Calculated properties

Compound, Space group, System, lab value, Theory, Remark, Result
antifluorite Na2Se, Fm-3m, -, -, B3LYP, -, calculated band gap 3.32 eV
beta-iron disilicide, -, -, -, revPBE, -, spin moment of Fe 0.00 μB
Li(H2SeO3)(HSeO3), Pc, on the r2SCAN structure, "optical gap = 4.9 eV (single crystal, 293 K, optical absorption edge)", G0W0@r2SCAN, -, calculated least direct gap 7.34 eV
gamma-titanium aluminide, P4/mmm, -, formation enthalpy = -72.7 kJ/mol, optB88-vdW, -, energy of formation -0.42 eV/atom
rhombohedral antimony, R-3m, -, bulk modulus = 42 GPa (298 K), "LAK, Reuss's bound, as under hydrostatic pressure", it relaxed far from the starting structure, bulk modulus 7 GPa
NaAsSe2, Pbca, -, -, r2SCAN+D4, -, energy of formation -0.64 eV/atom
Y5Sn3, P63/mcm, -, "formation enthalpy = -582.4 kJ/mol, or -0.7545 eV/atom (calorimetry)", r2SCAN0, -, energy of formation -0.92 eV/atom
rock-salt strontium telluride, Fm-3m, structure from r2SCAN with the rVV10 vdW correction, smallest direct gap = 3.6 eV (optical spectroscopy), "G0W0 and the Bethe-Salpeter equation, for the lowest exciton, which may be dark or indirect", "estimated for the indirect exciton, with the direct one at 3.90 eV", calculated optical gap 3.09 eV
CuCd(SeO3)2, P21/c, -, -, PBE+D3, in its own antiferromagnetic order, net moment 0.00 μB/atom
Pb5Ge3O11, P3, -, "bulk modulus = 39.51 GPa (trigonal, single crystal, 298 K, Hill average of single-crystal constants, adiabatic, ultrasonic pulse)", r2SCAN+rVV10, -, bulk modulus 41 GPa
MnWO4, P2/c, -, "electronic permittivity = 5.59 (monoclinic wolframite-type, single crystal, along a, 10 K, polarized infrared reflectivity)", revPBE+D3, D3 may have made this false, electronic permittivity 8.02
KGaSnSe4, I222, -, -, r2SCAN0, -, energy of formation -0.90 eV/atom